Calculations on Co2NbSi2 (Fmmm) with PBEsol (remark: doubtful: it relaxed to a cell whose proportions differ from the given one's by over 8%) yield a D(E) averaged from about 0.4 eV below to about 0.4 eV above E$_{F}$ of 0.589 states/eV per atom and an ω$_{max}$(Γ) of the simulation cell of 562.2 cm^-1. With PET-OMat-S (machine-learned potential), we obtain for zircon-type lutetium(III) phosphate (#141) (+1.5% axial strain in the [001] direction) a mean phonon thermal conductivity κ$_{ph}$ at a temperature of 300 K of 9.959 W m-1 K-1, a κ$_{L}$ (⊥ c, 300 K) of 8.897 W m-1 K-1, a c-axis lattice thermal conductivity at 300 K of 12.08 W m-1 K-1 and a direction-averaged lattice contribution to the thermal conductivity at 300 K with every element isotopically pure of 9.975 W m-1 K-1. As measured, unstrained LuPO4 (I41/amd) has a thermal conductivity of 11.97 W/(m K) (polycrystal, 98% dense, 293 K, from thermal diffusivity and specific heat). Calculations on AgCuCdGeSeS3 (#1) with PET-OMAD-S+D3(BJ) (machine-learned potential) yield a volume per atom of 21 A^3/atom. Calculations on Zr$_{2}$Hf$_{2}$CoIrSi$_{4}$ (#21) (with the lattice vectors of Zr$_{2}$Ta$_{2}$CoIrSi$_{4}$) with BLYP yield a magnetic moment per atom of 0.1 μ_B/atom. Calculations on Cd$_{3}$ZnO$_{4}$ (#215) with AM05 yield a computed electronic band gap of 0.0 eV. In the lab, Cd3ZnO4 (alloy, Fm-3m) shows an optical gap of 2.8 eV. Calculations on Zn$_{5}$S$_{3}$Se$_{2}$ (#5) with PBEsol yield a formation energy of -0.8 eV per atom. Calculations on CdTe (cadmium(II) telluride) (+1.6% axial strain in the [110] direction) with DD-RSH-CAM+SOC yield a computed electronic band gap of 1.4 eV. Measurements on unstrained CdTe (zinc blende, F-43m) find a band gap of 1.5 eV. With PBEsol, we obtain for Ba$_{3}$Ca$_{3}$Sr$_{2}$Ta$_{4}$O$_{18}$ (#174) (remark: doubtful: the cell and its end members may not have kept one structure) a Ba$_{3}$SrTa$_{2}$O$_{9}$–Ca$_{3}$SrTa$_{2}$O$_{9}$ mixing energy (P63/m endmembers as reference) of 28.60 meV atom⁻¹. Calculations on Ti$_{6}$O (#162) ((11$\bar{2}$0) in-plane biaxial strain of +2%) with vdW-DF-C09 yield a D(E) averaged from about 0.2 eV below to about 0.2 eV above E$_{F}$ of 0.812 states/eV per atom, a strain energy E$_{s}$ of 8.525 meV atom⁻¹ and an average in-plane normal stress (+ tensile, − compressive) of 4.355 GPa. Calculations on Ti$_{2}$CuPd$_{5}$ (#139) ((001) in-plane biaxial strain of -3.6%) with TASK yield a D(E) averaged from about 0.2 eV below to about 0.2 eV above E$_{F}$ of 0.650 states/eV per atom, a spin polarization ratio near the Fermi energy of 90.24 % and a largest local spin magnetic moment μ$_{spin}$ of 0.625 μB. With r²SCAN+D4, we obtain for Ga$_{8}$P$_{7}$As (#216) a formation energy of -0.5 eV per atom. Calculations on MgZnS2 (P3m1) (+3% uniaxial strain along [1-100]) with PET-MAD-S 1.6 (machine-learned potential) yield a volume per atom of 21 A^3/atom.